Task: estimate the optB88-vdW result for BaSnO3 in Cmmm (on the lattice of PbSnO3).
Answer: computed band gap 0.19 eV
In experiments on unstrained BaSnO3 (cubic perovskite, Pm-3m), the band gap is 2.99 eV (single crystal, 300 K, optical absorption).

Task: estimate the HSE06@PBE result for Sr₂PdO₃ in Immm, No. 71 (uniaxially strained by -1% along [001]).
Answer: computed band gap 2.00 eV

Q: What does DFT-PBEsol give for ordered Hf₀.₂₅Zr₀.₂₅Ti₀.₅Re₂ in P3m1, No. 156?
A: The computed band gap is 0.00 eV.

Task: estimate the r2SCAN+SOC result for SrGaAl₂Si in P3̄m1, No. 164 (uniaxially strained by +2% along [11̄00], zero transverse strain).
Answer: computed band gap 0.00 eV

Q: What does HSE06@PBE give for gahnite (ZnAl₂O₄) (biaxially strained by +1.5% in the (001) plane)?
A: The computed band gap is 5.56 eV.

Q: What does DFT-PBE give for ordered Tl₃Si₀.₅Ge₀.₅F₇ in Cmmm, No. 65 (biaxially strained by +2.4% in the (100) plane)?
A: The computed band gap is 3.47 eV.

Task: estimate the DFT-PBEsol result for GeSi₁₁ in Pmm2, No. 25.
Answer: computed band gap 0.43 eV

Task: estimate the DFT-PBEsol result for NbAg in Cmme (on the lattice of WAg).
Answer: computed band gap 0.00 eV

Task: estimate the DFT-PBE result for Pb₂HfNbO₆ in P4/mmm, No. 123 (uniaxially strained by -2% along [100]).
Answer: computed band gap 0.00 eV

Q: What does rSCAN give for ordered Cd₀.₅Zn₀.₅Se₀.₅Te₀.₅ in R3m, No. 160 (biaxially strained by -1.2% in the (101̄0) plane)?
A: The computed band gap is 1.08 eV.

Task: estimate the SCAN result for NbMoGe₂Si₂ in Pm, No. 6.
Answer: computed band gap 0.00 eV

Task: estimate the DFT-HSE06 result for ScTlS₂ in P6₃/mmc, No. 194 (biaxially strained by +1% in the (101̄0) plane).
Answer: computed band gap 1.41 eV
In experiments on unstrained ScTlS2 (P63/mmc), the band gap is 1.51 eV (optical).

Q: What does optB88-vdW give for AlB2-type TiB₂ in P6/mmm, No. 191?
A: The computed band gap is 0.00 eV.
In experiments on it, the band gap is 0 eV (a metal, no gap).

Q: What does DFT (LDA) give for VReSTe₃ in P3m1, No. 156 (under 2 GPa)?
A: The computed band gap is 0.00 eV.

Task: estimate the DFT (LDA) result for Li₈PbO₆ in R3̄, No. 148 (under 2.5 GPa).
Answer: computed band gap 2.62 eV

Task: estimate the PW91 result for ordered Cs₀.₇₅Rb₀.₂₅ in Fm3̄m, No. 225 (biaxially strained by -2% in the (111) plane).
Answer: computed band gap 0.00 eV

Task: estimate the HSE03 result for ScGaN2 in Pmmn (on the lattice of ScInN2).
Answer: computed band gap 2.01 eV

Q: What does DFT-PBEsol give for a two-dimensional (2D) nanosheet of ordered MoS₁.₅Se₀.₅?
A: The computed band gap is 1.71 eV.

Task: estimate the SCAN result for GaF3 in R-3c (on the lattice of AlF3).
Answer: computed band gap 5.79 eV
Experimentally, unstrained GaF3 (rhombohedral, R-3c) has a band gap of 9.6 eV.

Task: estimate the GW (G₀W₀@PBE) result for MgScTe2I in I-4m2.
Answer: computed band gap 1.94 eV

Task: estimate the rev-vdW-DF2 result for B₂O₃ in R3̄c, No. 167 (under biaxial strain of +3% in the (0001) plane, other dimensions fixed).
Answer: computed band gap 4.24 eV
In the lab, unstrained B2O3 (phase not stated) shows a band gap of 9.0 eV.

Task: estimate the LDA (VWN) result for Ti₄CN₃ in C2/m, No. 12 (biaxially strained by +2% in the (010) plane).
Answer: computed band gap 0.00 eV

Task: estimate the DFT-r2SCAN result for Si7C in Amm2.
Answer: computed band gap 0.00 eV

Q: What does DFT (LDA) give for ScTlMo₂O₈ in P3̄m1, No. 164 (uniaxially strained by -2.4% along [0001])?
A: The computed band gap is 3.25 eV.

Task: estimate the HSE06@PBE result for ordered Ge₀.₅Sn₀.₅O₂ in P4̄m2, No. 115.
Answer: computed band gap 2.06 eV

Q: What does revPBE give for NbZr2Al3N6 in P3m1?
A: The computed band gap is 0.00 eV.

Task: estimate the HSE06@PBE result for Mg₂PBr in R3̄m, No. 166.
Answer: computed band gap 1.88 eV

Q: What does GW (G₀W₀@PBE) give for cubic Li₃Bi?
A: The computed band gap is 0.97 eV.
When it is measured, the band gap is 0.7 eV (thermal gap).

Task: estimate the DFT-HSE06 result for a two-dimensional (2D) nanosheet of SnSe₂ (biaxial strain ε∥ = -1.5%).
Answer: computed band gap 1.41 eV

Task: estimate the HSE06@PBE result for a two-dimensional (2D) nanosheet of BiSb₃Se₆.
Answer: computed band gap 1.04 eV

Task: estimate the DFT-PBEsol result for Ta₃Sb₂ in R3̄m, No. 166.
Answer: computed band gap 0.00 eV

Task: estimate the PBE0 result for TiSiO4 in P2 (+2.25% uniaxial strain along [010]).
Answer: computed band gap 6.44 eV